Calculated properties

PET-MAD-S 1.6 (machine-learned potential) run on Be2SnGeP2As2 (C2) finished: volume = 19.9 Å³/atom
PBEsol+DMFT run on Sn2TaV (I4mm) finished: largest lasting moment of a d shell in the paramagnet = 0.418 μB, largest instantaneous moment of a d shell = 1.886 μB, mass enhancement of the quasiparticles = 1.248
r2SCAN run on N2SiZn (I-42d), (110)-plane biaxial strain: -2% finished: volume = 10.0 Å³/atom
PBEsol run on BrO2PPb (I4mm) (remark: without LO-TO splitting) finished: highest zone-center phonon = 451 cm-1
HSE06 run on ordered Cd0.75Zn0.25S0.25Te0.75 (R3m), (11-20)-plane biaxial strain: +1.5% finished: strain normal to the (11-20) plane = -1.200 %
PET-OMat-S (machine-learned potential) run on Ag2CdGeS2Se2 (Fmm2) finished: bulk modulus = 49 GPa
PET-MAD-S 1.6 (machine-learned potential) run on smithsonite (ZnCO3) (R-3c), -2% biaxial strain in the (11-20) plane finished: energy relative to the unstrained cell = 5.297 meV/atom, mean in-plane stress, positive in tension = -4.669 GPa
HSE06 run on B8 MgTe finished: calculated smallest direct gap = 2.736 eV [expt.: MgTe (F-43m): band gap = 3.6 eV]
r2SCAN+D4 run on ordered Mg0.5Zn0.5S0.25Te0.75 (Pmm2), +3% uniaxial strain parallel to [100] finished: volume = 28.3 Å³/atom
HSE06 run on CsLaS2 (P63/mmc), at the lattice parameters of CsTbS2 finished: calculated band gap = 3.09 eV
HISS run on Mo2P3 (P-6m2), (0001)-plane biaxial strain: +1.5% finished: calculated band gap = 0.00 eV
PBEsol run on AlNiRh2 (P4/mmm) finished: elastic constant C13 = 212.4 GPa, elastic constant C33 = 266.2 GPa, elastic constant C44 = 161.8 GPa, Poisson's ratio (Hill average) = 0.330, longitudinal speed of sound in a polycrystal = 6.039 km/s, transverse speed of sound in a polycrystal = 3.043 km/s
rVV10 run on PtRh (Pm-3m) (remark: without LO-TO splitting) finished: highest zone-center phonon = 158 cm-1
PBEsol run on ScIn2N3 (Imm2) finished: lowest optical phonon at the zone centre (negative if imaginary) = 105.5 cm⁻¹
PBEsol run on AuNi2Pt3 (P4/mmm) finished: lattice constant a = 2.732 Å, lattice constant c = 11.16 Å, density = 17.92 g/cm³, mean distance to the nearest neighbour = 2.608 Å
PBEsol run on V2Pd5Rh (I4/mmm) finished: bulk modulus = 225 GPa
r2SCAN-L run on RbAlC2O6 (R-3) finished: formation energy = -2.02 eV/atom
PBEsol run on CuInMgSn (P3m1) finished: resistivity at 300 K = 13.4 μΩ cm
HSE06 run on In4AlP4As (Imm2), +3% biaxial strain in the (010) plane, other dimensions held finished: calculated smallest direct gap = 1.126 eV, energy relative to the unstrained cell = 22.34 meV/atom, mean in-plane stress, positive in tension = 4.466 GPa
r2SCAN+rVV10 run on As2Ge2Te5 (P-3m1), uniaxially strained by -2.25% along [11-20], zero transverse strain (remark: doubtful: the gap is so narrow that the bands may be crossed or inverted) finished: calculated smallest direct gap = 0.304 eV
LDA run on ScGaAlN3 (I4mm), at 5 GPa finished: calculated smallest direct gap = 0.616 eV
LDA+SOC run on N3WZr2 (C2/m) finished: density of states within about 0.4 eV of the Fermi level = 0.382 states/eV per atom
PBEsol run on ordered Sn0.5Ge0.5 (P-6m2), +0.75% uniaxial strain parallel to [0001] finished: volume = 28.7 Å³/atom
r2SCAN run on AsLiSr (P4/nmm) finished: formation energy = -1.21 eV/atom
PBEsol run on ZrS2 (Pbca) finished: calculated band gap = 0.80 eV [expt.: ZrS2 (phase not stated): band gap = 1.68 eV (single crystal, 298 K, indirect, E perpendicular to c, optical transmission)]
r2SCAN+rVV10 run on NiSe6Br2 (P-1) finished: volume = 26.0 Å³/atom
HSE06 run on ordered Cd0.75Hg0.25Te (R3m), +2.25% uniaxial strain parallel to [1-100] finished: volume = 35.6 Å³/atom
PBEsol run on AlLuMgO4 (Imma), -1% uniaxial strain parallel to [010] finished: static dielectric constant = 12.4
r2SCAN run on AuCu2Pd2 (C2/m) finished: volume = 14.1 Å³/atom
HSE06+D3(BJ) run on Sc2SiGeSe6 (R3) (remark: without LO-TO splitting) finished: highest zone-center phonon = 481 cm-1
PBEsol run on Sn8SSe3Te4 (R-3m) finished: elastic constant C44 = 50.18 GPa, Poisson's ratio (Hill average) = 0.262, longitudinal speed of sound in a polycrystal = 3.829 km/s, transverse speed of sound in a polycrystal = 2.176 km/s, elastic Debye temperature = 237.1 K
PBEsol run on PdS2Ti (R-3m) finished: volume = 17.2 Å³/atom